Relaxed structures from a DFT study of BAs (F-43m) with Se on 6.25% of the As sites (2.3×10²¹ cm⁻³); periodic array of neutral dopants, at the undoped r2SCAN lattice

They can include metastable forms, forms that only their symmetry keeps from distorting, and reference structures, such as a clean host or a free molecule. Many lattices were held, and may come from another functional.

A doped cell (B16As15Se), relaxed in r2SCAN on the undoped crystal's lattice:
{"group": "I-43m", "cell": {"a": 9.569}, "sites": [["As", "6b", 0, 0, 0.5], ["As", "24g", 0.0009, 0.2506, 0.2506], ["B", "8c", 0.1286, 0.1286, 0.8714], ["B", "24g", 0.125, 0.125, 0.3749], ["Se", "2a", 0, 0, 0]]}
